Calculated properties

| crystal | symmetry | system | lab value | functional | remark | result |
|---|---|---|---|---|---|---|
| CaMg₂Se₃ | Immm | - | - | DFT (r2SCAN) | - | unit-cell edge length a 3.962 angstrom; lattice parameter b 5.699 angstrom; unit cell dimension c 11.92 angstrom; crystal density 4.018 g/cm3; avg. NN distance rNN 2.746 angstrom |
| ordered Cd₀.₂₅Hg₀.₂₅Zn₀.₅Te | Cm | - | - | hybrid DFT (HSE06) | - | unit-cell edge length a 14.87 angstrom; lattice parameter b 4.482 angstrom; unit cell dimension c 7.798 angstrom; crystal density 6.186 g/cm3; avg. NN distance rNN 2.706 angstrom; lattice angle β of the conventional cell 99.79 deg |
| ordered SrAuP₀.₅As₀.₅ | P6̄m2 | - | - | DFT (r2SCAN) | - | unit-cell edge length a 4.419 angstrom; unit cell dimension c 8.504 angstrom; crystal density 7.794 g/cm3; avg. NN distance rNN 2.801 angstrom |
| TaB | Cmcm | - | a = 3.28, b = 8.67, c = 3.15 Å (polycrystal, X-ray diffraction, on the paper's own axes), density = 14 g/cm³ (ceramic, listed as bulk density) | DFT (r2SCAN) | - | unit-cell edge length a 3.277 angstrom; lattice parameter b 8.687 angstrom; unit cell dimension c 3.155 angstrom; crystal density 14.18 g/cm3; avg. NN distance rNN 2.141 angstrom; d_min(B–first shell) 1.890 angstrom |
| NiAgCu3 | Imm2 | -1.5% biaxial strain in the (001) plane | - | DFT (r2SCAN) | - | unit-cell edge length a 2.663 angstrom; lattice parameter b 3.251 angstrom; unit cell dimension c 14.25 angstrom; crystal density 9.617 g/cm3; avg. NN distance rNN 2.495 angstrom; d_min(Ag–first shell) 2.663 angstrom |
| Tl₄InBr₃I₂ | C2/m | - | - | DFT (r2SCAN) | - | unit-cell edge length a 17.15 angstrom; lattice parameter b 4.709 angstrom; unit cell dimension c 12.22 angstrom; crystal density 5.948 g/cm3; avg. NN distance rNN 3.285 angstrom; lattice angle β of the conventional cell 126.2 deg |
| Mn₂CoIn | F4̄3m | -1% biaxial strain parallel to (111) | unstrained Mn2CoIn (F-43m): a = 6.142 Å (polycrystal, powder XRD) | DFT (r2SCAN) | not the ground state | unit-cell edge length a 6.143 angstrom; crystal density 8.129 g/cm3; avg. NN distance rNN 2.644 angstrom; d_min(In–first shell) 2.656 angstrom; maximum first-shell In–neighbour separation r_max 2.671 angstrom; strain component in the direction normal to (111) 0.679 % |
| PbHfO₃ | R3m | - | - | hybrid DFT (HSE06) | - | unit-cell edge length a 5.831 angstrom; unit cell dimension c 7.244 angstrom; crystal density 10.13 g/cm3; avg. NN distance rNN 2.104 angstrom |
| Pd₉AlIn₂ | Immm | +0.8% biaxial strain parallel to (001) | - | DFT (r2SCAN) | - | unit-cell edge length a 4.164 angstrom; lattice parameter b 7.356 angstrom; unit cell dimension c 12.22 angstrom; crystal density 10.77 g/cm3; avg. NN distance rNN 2.691 angstrom; d_min(In–first shell) 2.787 angstrom |
| Th₂N₂Se | P3̄m1 | - | a = 4.029, c = 7.156 Å (Ce2O2S type, X-ray diffraction), density = 9.43 g/cm³ (Ce2O2S type, X-ray density, X-ray diffraction) | DFT (r2SCAN) | - | unit-cell edge length a 4.040 angstrom; unit cell dimension c 7.194 angstrom; crystal density 9.325 g/cm3; avg. NN distance rNN 2.527 angstrom; d_min(Th–first shell) 2.369 angstrom; maximum first-shell Th–neighbour separation r_max 2.398 angstrom |
| YRu₂GeAs | I4mm | - | - | DFT (r2SCAN) | - | unit-cell edge length a 4.203 angstrom; unit cell dimension c 9.907 angstrom; crystal density 8.325 g/cm3; avg. NN distance rNN 2.579 angstrom |
| Co2Fe3 | C2/m | +1.2% biaxial strain in the (001) plane | - | DFT (r2SCAN) | - | unit-cell edge length a 11.84 angstrom; lattice parameter b 4.055 angstrom; unit cell dimension c 2.447 angstrom; crystal density 8.159 g/cm3; avg. NN distance rNN 2.447 angstrom; d_min(Fe–first shell) 2.447 angstrom |